Calculations on Sc3Pd2 (space group P4/mmm, #123) with DFT-r2SCAN (remark: metallic, and in good metals electrons carry most of the heat) yield a bulk over shear modulus of 2.36, a longitudinal sound speed of 5.01 km/s, a transverse sound speed of 2.61 km/s, a mean sound speed of 2.92 km/s, a Debye temperature of 324 K and a minimum lattice thermal conductivity of 0.79 W/(m K).

With DFT-r2SCAN, we obtain for LaHfPt (space group P4/nmm) (remark: metallic, and in good metals electrons carry most of the heat) a bulk over shear modulus of 3.63, a longitudinal sound speed of 3.44 km/s, a transverse sound speed of 1.54 km/s, a mean sound speed of 1.74 km/s, a Debye temperature of 176 K and a minimum lattice thermal conductivity of 0.42 W/(m K).

Calculations on Sc3CoGa3Ge2 (space group P-62m, #189) with DFT-r2SCAN (remark: metallic, and in good metals electrons carry most of the heat) yield a bulk over shear modulus of 1.39, a longitudinal sound speed of 5.88 km/s, a transverse sound speed of 3.56 km/s, a mean sound speed of 3.93 km/s, a Debye temperature of 459 K and a minimum lattice thermal conductivity of 1.1 W/(m K).

Calculations on Ca4ZnIn3 (space group P4/mmm, #123) with DFT-r2SCAN (remark: metallic, and in good metals electrons carry most of the heat) yield a bulk over shear modulus of 1.55, a longitudinal sound speed of 4.03 km/s, a transverse sound speed of 2.38 km/s, a mean sound speed of 2.63 km/s, a Debye temperature of 260 K and a minimum lattice thermal conductivity of 0.54 W/(m K).

Calculations on La2ZrTiIr2 (space group Ibam, #72) with DFT-r2SCAN (remark: metallic, and in good metals electrons carry most of the heat) yield a bulk over shear modulus of 4.49, a longitudinal sound speed of 3.65 km/s, a transverse sound speed of 1.51 km/s, a mean sound speed of 1.71 km/s, a Debye temperature of 178 K and a minimum lattice thermal conductivity of 0.45 W/(m K).

Calculations on BaLaCuCoO5 (space group P4mm, #99) with r2SCAN+U yield a bulk over shear modulus of 2.09, a longitudinal sound speed of 5.65 km/s, a transverse sound speed of 3.06 km/s, a mean sound speed of 3.41 km/s, a Debye temperature of 428 K and a minimum lattice thermal conductivity of 1.2 W/(m K).

Calculations on BaSr2Ag2 (space group P4/mbm, #127) with DFT-r2SCAN (remark: metallic, and in good metals electrons carry most of the heat) yield a bulk over shear modulus of 2.04, a longitudinal sound speed of 2.78 km/s, a transverse sound speed of 1.51 km/s, a mean sound speed of 1.69 km/s, a Debye temperature of 152 K and a minimum lattice thermal conductivity of 0.30 W/(m K).

Calculations on Eu2W3O12 (space group C2/c, #15) with DFT-r2SCAN yield a bulk over shear modulus of 2.08, a longitudinal sound speed of 3.99 km/s, a transverse sound speed of 2.16 km/s, a mean sound speed of 2.41 km/s, a Debye temperature of 298 K and a minimum lattice thermal conductivity of 0.80 W/(m K).

With r2SCAN+U, we obtain for Mo2P4O15 (space group P21) a bulk over shear modulus of 1.10, a longitudinal sound speed of 5.29 km/s, a transverse sound speed of 3.39 km/s, a mean sound speed of 3.72 km/s, a Debye temperature of 462 K and a minimum lattice thermal conductivity of 1.2 W/(m K).

With DFT-r2SCAN, we obtain for Y5Mg3 (space group P4/mmm, #123) (remark: metallic, and in good metals electrons carry most of the heat) a bulk over shear modulus of 1.62, a longitudinal sound speed of 4.61 km/s, a transverse sound speed of 2.68 km/s, a mean sound speed of 2.98 km/s, a Debye temperature of 287 K and a minimum lattice thermal conductivity of 0.58 W/(m K).

With r2SCAN+U, we obtain for SrMn(BO3)2 (space group R-3, #148) a bulk over shear modulus of 2.15, a longitudinal sound speed of 7.15 km/s, a transverse sound speed of 3.83 km/s, a mean sound speed of 4.28 km/s, a Debye temperature of 575 K and a minimum lattice thermal conductivity of 1.7 W/(m K).

Calculations on Ca9Mn2N8 (space group Cm, #8) with DFT-r2SCAN yield a bulk over shear modulus of 1.64, a longitudinal sound speed of 6.10 km/s, a transverse sound speed of 3.54 km/s, a mean sound speed of 3.93 km/s, a Debye temperature of 455 K and a minimum lattice thermal conductivity of 1.1 W/(m K).

With r2SCAN+U+rVV10, we obtain for Co(AsF3)2(AsF6)2 (space group P2_1/c, #14) a bulk over shear modulus of 1.74, a longitudinal sound speed of 3.12 km/s, a transverse sound speed of 1.78 km/s, a mean sound speed of 1.98 km/s, a Debye temperature of 248 K and a minimum lattice thermal conductivity of 0.66 W/(m K).

Calculations on Rb2Fe(SO4)2·6H2O (space group P21/c) with r2SCAN+U yield a bulk over shear modulus of 2.74, a longitudinal sound speed of 3.92 km/s, a transverse sound speed of 1.94 km/s, a mean sound speed of 2.18 km/s, a Debye temperature of 291 K and a minimum lattice thermal conductivity of 0.87 W/(m K).

With DFT-r2SCAN, we obtain for Y2C2S (space group C2/c, #15) (remark: metallic, and in good metals electrons carry most of the heat) a bulk over shear modulus of 1.64, a longitudinal sound speed of 6.23 km/s, a transverse sound speed of 3.62 km/s, a mean sound speed of 4.01 km/s, a Debye temperature of 463 K and a minimum lattice thermal conductivity of 1.1 W/(m K).

With DFT-r2SCAN, we obtain for Ca2Pd6ZnB (space group R-3m, #166) (remark: metallic, and in good metals electrons carry most of the heat) a bulk over shear modulus of 2.66, a longitudinal sound speed of 4.63 km/s, a transverse sound speed of 2.32 km/s, a mean sound speed of 2.60 km/s, a Debye temperature of 297 K and a minimum lattice thermal conductivity of 0.76 W/(m K).

With DFT-r2SCAN, we obtain for Zr5Mn4Zn (space group P4/mmm, #123) (remark: metallic, and in good metals electrons carry most of the heat) a bulk over shear modulus of 1.79, a longitudinal sound speed of 4.88 km/s, a transverse sound speed of 2.76 km/s, a mean sound speed of 3.07 km/s, a Debye temperature of 344 K and a minimum lattice thermal conductivity of 0.82 W/(m K).

Calculations on La4Zn3Si (space group P4/mmm, #123) with DFT-r2SCAN (remark: metallic, and in good metals electrons carry most of the heat) yield a bulk over shear modulus of 2.77, a longitudinal sound speed of 3.48 km/s, a transverse sound speed of 1.72 km/s, a mean sound speed of 1.93 km/s, a Debye temperature of 193 K and a minimum lattice thermal conductivity of 0.43 W/(m K).

With r2SCAN+U, we obtain for KVHBP2O9 (space group P-1, #2) a bulk over shear modulus of 1.71, a longitudinal sound speed of 6.40 km/s, a transverse sound speed of 3.67 km/s, a mean sound speed of 4.07 km/s, a Debye temperature of 538 K and a minimum lattice thermal conductivity of 1.5 W/(m K).

Calculations on Ni7Zn6Ge2 (space group Fd-3m, #227) with DFT-r2SCAN (remark: metallic, and in good metals electrons carry most of the heat) yield a bulk over shear modulus of 2.74, a longitudinal sound speed of 5.24 km/s, a transverse sound speed of 2.60 km/s, a mean sound speed of 2.92 km/s, a Debye temperature of 377 K and a minimum lattice thermal conductivity of 1.1 W/(m K).

With r2SCAN+rVV10, we obtain for 3R-NbS2 (space group R3m, #160) a bulk over shear modulus of 1.67, a longitudinal sound speed of 4.57 km/s, a transverse sound speed of 2.64 km/s, a mean sound speed of 2.93 km/s, a Debye temperature of 323 K and a minimum lattice thermal conductivity of 0.75 W/(m K). Experiment gives it a Debye temperature of 361 K (3-layer polytype, powder, calorimetric, relaxation calorimetry).

With DFT-r2SCAN, we obtain for WPd4 (space group R-3m, #166) (remark: metallic, and in good metals electrons carry most of the heat) a bulk over shear modulus of 6.90, a longitudinal sound speed of 4.31 km/s, a transverse sound speed of 1.50 km/s, a mean sound speed of 1.71 km/s, a Debye temperature of 206 K and a minimum lattice thermal conductivity of 0.67 W/(m K).

With DFT-r2SCAN, we obtain for YSeF (space group Cmcm, #63) a bulk over shear modulus of 2.38, a longitudinal sound speed of 4.43 km/s, a transverse sound speed of 2.30 km/s, a mean sound speed of 2.57 km/s, a Debye temperature of 274 K and a minimum lattice thermal conductivity of 0.64 W/(m K).

With DFT-r2SCAN, we obtain for CaNbO3 (space group Imma, #74) (remark: metallic, and in good metals electrons carry most of the heat) a bulk over shear modulus of 2.40, a longitudinal sound speed of 7.66 km/s, a transverse sound speed of 3.97 km/s, a mean sound speed of 4.44 km/s, a Debye temperature of 572 K and a minimum lattice thermal conductivity of 1.6 W/(m K).